Simulation summary

According to SevenNet-l3i5 (machine-learned potential), monoclinic CoAgNi6 in P2/m has a bulk modulus of 209 GPa. At the PET-OMat-S (machine-learned potential) level, PbZn3SeTe3 in Amm2 shows a lowest optical phonon at the zone centre (negative if imaginary) of -60.37 cm⁻¹. At the r2SCAN+D3(BJ) level, monoclinic C5H8NO3PS in P21/c (at 4.5 GPa) shows a lowest optical phonon at the zone centre (negative if imaginary) of 61.69 cm⁻¹. At the SOGGA11 level, KTlRuF6 in F-43m shows a calculated band gap of 0.00 eV. According to vdW-DF3-opt2, Cu5Hg2Al in I4/mmm has an energy of formation of 0.02 eV/atom. At the DFT-PBEsol level, monoclinic Hg3Sn3Se4Te2 in C2/m shows a density of states within about 0.4 eV of the Fermi level of 0.304 states/eV per atom. According to r2SCAN+D3(BJ), monoclinic Nb2MoWSe8 in Pm (under biaxial strain of +2% in the (001) plane) (remark: doubtful: the cell's symmetry or starting geometry may have kept it from a lower structure) has a mean distance to the nearest neighbour of 2.574 Å. According to vdW-DF2, rhombohedral platinum disulfide in R-3m (at 8 GPa) has a volume of 20.7 Å³/atom. Experiment gives PtS2 (P-3m1) at ambient pressure a volume of 18.26 Å³/atom (diffraction). At the SOGGA11 level, rhombohedral ZnMn2CrO6 in R3 (under biaxial strain of +1.5% in the (0001) plane) shows a net moment of 0.40 μB/atom. According to hybrid DFT (HSE06), tetragonal Sc2Pd3Ag in P4mm has a density of states within about 0.2 eV of the Fermi level of 0.354 states/eV per atom. According to DFT (r2SCAN), orthorhombic TaNiCu2 in Pmmn has a lattice constant a of 4.291 Å, a lattice constant b of 5.218 Å, a lattice constant c of 4.553 Å, a density of 11.95 g/cm³ and a mean distance to the nearest neighbour of 2.524 Å. At the GW (G₀W₀@HSE06) level, sulvanite-type Cu3TaS4 in P-43m (remark: doubtful: the step to a band edge, which was taken from another method's bands, may not hold here) shows a calculated band gap of 3.13 eV. In the lab, it shows a band gap of 2.75 eV (sulvanite). At the hybrid DFT (HSE06) level, monoclinic gallium antimonide in P2/m shows a density of states within about 0.2 eV of the Fermi level of 0.392 states/eV per atom and a mean Fermi velocity of 12.33 10⁵ m/s. According to DFT (r2SCAN), rhombohedral Lu3ScO6 in R-3 has a volume of 13.5 Å³/atom. According to DFT (LDA), hexagonal Zr2FeIn3 in P63/mmc (with the lattice vectors of Zr2FeAl3) has a net moment of 0.00 μB/atom. According to r2SCAN+D3(BJ), C16H30Si2 in P-1 (at 0.5 GPa) (remark: doubtful: two programs disagree under rVV10) has a mean electron mass of 6.31 m_e.